UIrGe (space group P-62m) was studied in r²SCAN, where its ΔEf equals -0.6 eV atom⁻¹.

Y2Ru3Ge5 (space group Ibam) was studied in r²SCAN, where its ΔEf equals -0.7 eV atom⁻¹.

NiFeO3 (space group R32) was studied in r2SCAN+rVV10, where its ΔEf equals -1.4 eV atom⁻¹.

Within r²SCAN, ThMnCoSb2 (space group I4/mmm) is found to have a ΔEf of -0.4 eV atom⁻¹.

Within r2SCAN+rVV10, CsRbS (space group Pnma) is found to have a ΔEf of -1.3 eV atom⁻¹.

Within r²SCAN, Rb2K2Au9 (space group R-3m) is found to have a ΔEf of -0.3 eV atom⁻¹.

Within r²SCAN, CaNiO3 (space group P63mc) (no spin) is found to have a ΔEf of -1.9 eV atom⁻¹.

Within r²SCAN, NaZr2TiF11 (space group C2/m) is found to have a ΔEf of -3.8 eV atom⁻¹.

Within r2SCAN+U, MnTaO3F (space group C2/m) is found to have a ΔEf of -3.0 eV atom⁻¹.

CuZnGaS3 (space group C222) was studied in r²SCAN, where its ΔEf equals -0.8 eV atom⁻¹.

Within r2SCAN+rVV10, B6P (boron subphosphide) (space group R-3m) is found to have a ΔEf of -0.3 eV atom⁻¹. In experiments on it, the formation enthalpy is -129.7 kJ/mol, or -0.19204 eV/atom (298 K, from white phosphorus; uncertainty up to 25 kcal/mol; assumed Debye temperature used, vapour equilibrium).

Within r2SCAN+U+rVV10, TlCrCl3 (space group Cc) is found to have a ΔEf of -1.3 eV atom⁻¹.

Within r2SCAN+U, Ni3Fe3O8 (space group Imm2) is found to have a ΔEf of -1.4 eV atom⁻¹.

Within r²SCAN, CsKNiAs2 (space group Cmcm) is found to have a ΔEf of -0.5 eV atom⁻¹.

Li2Mn3CuP3 (space group P-4m2) was studied in r²SCAN, where its ΔEf equals -0.6 eV atom⁻¹.

Within r²SCAN, Ni12P5 (space group I4/m) is found to have a ΔEf of -0.5 eV atom⁻¹.

Within r2SCAN+U, AlVMo2O6 (space group R-3) is found to have a ΔEf of -2.4 eV atom⁻¹.

Lu(SeO3)F (space group P21/m) was studied in r²SCAN, where its ΔEf equals -2.5 eV atom⁻¹.

Within r2SCAN+rVV10, PH3S (space group P-1) is found to have a ΔEf of -0.1 eV atom⁻¹.

Within r²SCAN, V2WO6 (space group P-31m) is found to have a ΔEf of -2.5 eV atom⁻¹.

Within GGA-PBEsol, LiAgO2 (space group C2/m) is found to have a ΔEf of -0.8 eV atom⁻¹.

Within r²SCAN, Ba2YFe3O8 (space group P4/mmm) is found to have a ΔEf of -2.5 eV atom⁻¹.

Within GGA-PBE, NaBaVS4 (space group I-4) is found to have a ΔEf of -1.3 eV atom⁻¹.

MnSiO2(OH)2 (space group P21) was studied in GGA-PBE, where its ΔEf equals -1.7 eV atom⁻¹.

Cu2Cr5Se8 (space group R-3m) was studied in r2SCAN+rVV10, where its ΔEf equals -0.7 eV atom⁻¹.

KTaO3 (potassium metatantalate) (space group Ima2) was studied in r²SCAN, where its ΔEf equals -2.8 eV atom⁻¹. In the lab, KTaO3 (perovskite, Pm-3m) shows a formation enthalpy of -1408 kJ/mol (powder, calorimetry).

Within r2SCAN+rVV10, CsInO2 (space group P4/nmm) is found to have a ΔEf of -1.7 eV atom⁻¹.

Within r²SCAN, RhCuGe (space group Pnma) is found to have a ΔEf of -0.3 eV atom⁻¹.

Within r2SCAN+U, WOCl2 (tungsten(IV) oxydichloride) (space group C2/c) is found to have a ΔEf of -1.4 eV atom⁻¹. Experimentally, WOCl2 (phase not stated) has a formation enthalpy of -1.68 eV/atom (298 K).

Within r²SCAN, Sr3GeO (space group Pnma) is found to have a ΔEf of -1.6 eV atom⁻¹.

CsLaTe2 (space group R-3m) was studied in r²SCAN, where its ΔEf equals -1.8 eV atom⁻¹.

Eu2GaGe3 (space group P-3m1) was studied in r²SCAN, where its ΔEf equals -0.7 eV atom⁻¹.